magnesium cadmium zinc oxide (MgCdZnO3) (space group P3m1, no. 156) (under 10 GPa pressure) was studied in DFT-PBEsol, where its average volume per atom equals 12 A^3/atom.

CaSb2S4 (space group R-3m, no. 166) was studied in SevenNet-l3i5+D3(BJ) (machine-learned potential), where its elastic tensor component C44 equals 31.46 GPa and its Poisson's ratio (Hill) equals 0.284.

Zr6InAl (space group Pm-3) was studied in DFT-PBEsol, where its intrinsic resistivity at 300 K equals 60 micro-ohm cm.

Within WC, intermetallic Ca2Ag3 (space group P-3m1, no. 164) is found to have an average volume per atom of 25 A^3/atom.

B3 ZnO (uniaxially strained by +2.4% along [001], zero transverse strain) was studied in DFT (LDA) (remark: without LO-TO splitting), where its ω_max(Γ) equals 397 cm⁻¹. In experiments on ZnO (P63mc), the highest zone-centre phonon is 552 cm⁻¹ (the silent B1 mode, at 10 K, by inelastic neutron scattering, on a single crystal).

Within RS-DDH, chalcopyrite CuBSe2 (space group I-42d) (-1.5% uniaxial strain along [110]) is found to have a calculated lowest direct bandgap of 2.339 eV.

Within GW (G0W0@HSE06), Ge4O2SBr2 (space group C2/m, no. 12) is found to have a calculated energy band gap of 2.1 eV.

Within DFT (LDA), cesium strontium calcium chloride (Cs2SrCaCl6) (space group Fm-3m, no. 225) (remark: doubtful) is found to have a harmonic average of the effective mass of holes over crystal directions of 1.665 m_0.

Within DFT-HSE06, CdGaAlSSe3 (space group P1, no. 1) (biaxially strained by +2% in the (001) plane, cell otherwise fixed) is found to have a mean nearest-neighbor separation of 2.388 Å, a minimum first-shell distance around Cd of 2.594 Å and a distance from Cd to its farthest first-shell neighbor of 2.686 Å.

Cs2Rb2BeAsP (space group R3m, no. 160) ((0001) biaxial strain, ε = +1.5%) was studied in PET-OMat-S (machine-learned potential), where its E_strained − E_unstrained equals 1.602 meV per atom and its average in-plane normal stress (+ tensile, − compressive) equals 0.408 GPa.

intermetallic PtPd2 (space group P-3m1, no. 164) ((0001) biaxial strain, ε = +3%) was studied in SevenNet-0 (machine-learned potential), where its average volume per atom equals 16 A^3/atom.

MgCd3S2Se2 (space group R3m, no. 160) ((0001) biaxial strain, ε = -1%) was studied in DFT-r2SCAN, where its lowest zone-center optical phonon frequency (negative if imaginary) equals 53.50 cm⁻¹.